First-principles data

When Pt2Ir2La2P3 (space group I-4m2, no. 119) is calculated with optPBE-vdW, the density of states within about 0.4 eV of the Fermi energy is 0.389 states/eV per atom. When Pd substituting for Ni (next to 4 Co, 2 Fe, 2 Mn and 4 Ni) in MnFeCo2Ni4 (space group P-4m2) (1 in 16) is calculated with r²SCAN, the energy of substitution is 0.13 eV. When W2Cr (space group I4/mmm) is calculated with GGA-PBEsol, the density of states within about 0.2 eV of the Fermi energy is 0.564 states/eV per atom and the mean Fermi speed is 5.863 10⁵ m/s. When a neutral Ag-on-Cu antisite defect (Ag_Cu) in CuAgAsO4 (space group I-4, no. 82) (28-atom cell) is calculated with GGA-PBEsol (remark: doubtful), the total spin moment per cell is 1.926 Bohr magnetons. When Au2Ba4O (space group I4/mmm, no. 139) is calculated with r²SCAN, the V/N is 33.5 Å^3/atom. We ran r²SCAN on a (11-20)-oriented surface of Cu4Co3 (space group R3m, no. 160) (3.7 Å film) and found that its work function Φ is 4.42 eV. We ran PBEsol+DMFT on PtMnSeS3 (space group Pm, no. 6) (remark: not the ground state) and found that its max. long-lived d moment (PM state) is 3.280 Bohr magnetons and its max. d-shell μ_inst is 3.500 Bohr magnetons. We ran r²SCAN on Zn5Pd (space group P-62m, no. 189) and found that its cell parameter a is 4.737 Å, its lattice parameter c is 4.298 Å, its crystallographic density D_x is 8.616 g/cm³, its ⟨d_NN⟩ is 2.666 Å and its smallest interatomic separation is 2.665 Å. When a neutral S vacancy defect (v_S) (6-fold site) in a sheet of Bi2CaS4 (28-atom cell) is calculated with HSE, the separation of the outermost nuclei along the surface normal is 9.830 Å, the average displacement of first-nearest-neighbor atoms away from the defect site is -0.041 Å and the maximum change in position of a host atom is 0.231 Å. We ran MACE-MPA-0 (machine-learned potential) on GaZr3Se (space group Cmcm, no. 63) (remark: doubtful: it relaxed to a cell whose proportions differ from the given one's by over 8%) and found that its V/N is 20.9 Å^3/atom. When Si on the As site (Si_As) (site 1 of 3) in Pb2As3O6Br (space group P21/m, no. 11) (1 in 12) is calculated with r²SCAN, the theoretical largest eigenvalue gap in the neighborhood of the Fermi level is 1.467 eV and the theoretical ε(lowest unoccupied) − ε(highest occupied) is 1.064 eV. We ran r²SCAN on a thin (110)-oriented layer of CuTiHf (about 11 Å thick, with Au for the outermost Cu) and found that its work function Φ is 4.08 eV. When Si on the Zn site (Si_Zn) (12-fold site) in Zn3Zr3N (space group Fd-3m, no. 227) (1 in 12) is calculated with HISS, the density of states within about 0.4 eV of the Fermi energy is 0.460 states/eV per atom. When the (010) surface of Mg2CdZnO4 (space group Cm) (8.3 Å film) is calculated with HSE, the ionization energy is 6.46 eV. When ilmenite-type zinc metatitanate is calculated with HSE, the theoretical largest eigenvalue gap in the neighborhood of the Fermi level is 4.862 eV and the theoretical ε(lowest unoccupied) − ε(highest occupied) is 4.862 eV. In the lab, it shows a band gap of 3.1 eV. We ran HSE06+D3(BJ) on a sheet of Fe3GeTe2 (space group P63/mmc) (2 layers) (remark: doubtful: the cells may be in different spin or electronic states, so their differences needn't come from the stated change) and found that its density of states within about 0.2 eV of the Fermi energy is 0.280 states/eV per atom, its spin polarization P close to the Fermi level is -7.06 % and its largest atomic spin magnetic moment is 3.186 Bohr magnetons. When a (11-20)-oriented surface of RhV2C (space group R3m, no. 160) (7.1 Å film) is calculated with BEEF-vdW (remark: doubtful: it includes the strain energy of another functional's geometry), the surface energy σ is 2.84 J m-2. We ran GGA-PBEsol on InGa3PSb3 (space group P1) (remark: doubtful: it relaxed to a cell whose proportions differ from the given one's by over 8%) and found that its density of states within about 0.2 eV of the Fermi energy is 0.049 states/eV per atom, its G_H is 29.41 GPa, its Young's modulus E in the Hill approximation is 74.55 GPa, its Poisson's ratio ν_H in the Hill approximation is 0.267, its calculated Vickers hardness (empirical relation) is 4.441 GPa and its isotropic aggregate V_P is 4.143 km s⁻¹. When Te on the Sb site (Te_Sb) (site 1 of 7) in GaIn7AsSb7 (space group Cm, no. 8) (1 in 21) is calculated with DFT-LDA (remark: doubtful: it includes the strain energy of another functional's geometry), the energy of substitution is -0.08 eV. When Sr2SnO4 (distrontium stannate) (space group P42/ncm, no. 138) is calculated with evGW@r2SCAN, the theoretical largest eigenvalue gap in the neighborhood of the Fermi level is 5.451 eV and the theoretical ε(lowest unoccupied) − ε(highest occupied) is 5.451 eV. Experimentally, Sr2SnO4 (Cmce) has an optical gap of 4.6 eV (roughly, at an unstated temperature, by optical absorption). When Te on the P site (Te_P) (site 3 of 3) in Al3NP2 (space group P-4m2, no. 115) (1 in 16) is calculated with r²SCAN, the theoretical largest eigenvalue gap in the neighborhood of the Fermi level is 0.412 eV and the theoretical ε(lowest unoccupied) − ε(highest occupied) is 0.000 eV. We ran mBEEF on Fe substituting for Si in Mn3Si (space group Fm-3m) (1 in 8) (remark: doubtful: the cells may be in different spin or electronic states, so their differences needn't come from the stated change) and found that its density of states within about 0.4 eV of the Fermi energy is 0.733 states/eV per atom, its spin polarization P close to the Fermi level is 20.06 %, its total spin moment per cell is 53.27 Bohr magnetons and its largest atomic spin magnetic moment is 3.018 Bohr magnetons. We ran r²SCAN on a (0 0 1)-oriented surface of Ag8Y3 (space group C2/m, no. 12) (10.9 Å film) and found that its density of states within about 0.2 eV of the Fermi energy is 0.510 states/eV per atom. When a neutral In-on-P antisite defect (In_P) (next to 1 Ga and 3 In) in Ga2In2P3Sb (space group P1, no. 1) (32-atom cell, from the pure elements) is calculated with r²SCAN, the E_form is 2.51 eV. When Pb on the Mg site (Pb_Mg) in PtRh2Mg (space group P4/mmm, no. 123) (1 in 8) is calculated with HSE, the energy of substitution is 1.44 eV. We ran SevenNet-0 (machine-learned potential) on BaY2O2 (space group I4/mmm) (remark: doubtful: it relaxed to a cell whose proportions differ from the given one's by over 8%) and found that its V/N is 26.6 Å^3/atom. When InSb3SeSTe4 (space group Pm) is calculated with r2SCAN+D3(BJ), the E_f is -0.23 eV/atom. When a (0 0 1)-oriented surface of Co2Fe (space group C2/m, no. 12) (7.9 Å film) is calculated with PET-OMat-S (machine-learned potential), the surface energy σ is 2.68 J m-2. We ran r2SCAN+rVV10 on Pt on the Ir site (Pt_Ir) (site 2 of 3) in CoIr2Mo (space group Amm2, no. 38) (1 in 16) and found that its density of states within about 0.4 eV of the Fermi energy is 0.587 states/eV per atom, its spin polarization P close to the Fermi level is 12.69 %, its total spin moment per cell is 10.72 Bohr magnetons and its largest atomic spin magnetic moment is 1.593 Bohr magnetons. When neutral interstitial N (N_i) in AlGa2Hf2 (space group Fdd2, no. 43) (30-atom cell) is calculated with HSE12s, the density of states within about 0.4 eV of the Fermi energy is 0.325 states/eV per atom. We ran GGA-PBEsol on the (010) surface of MgLa2Co2 (space group C2/m) (11.4 Å film) and found that its surface energy σ is 0.98 J m-2. We ran GAM on LaCaSi2 (space group Cmcm, no. 63) (remark: doubtful: it includes the strain energy of another functional's geometry) and found that its E_f is -0.33 eV/atom.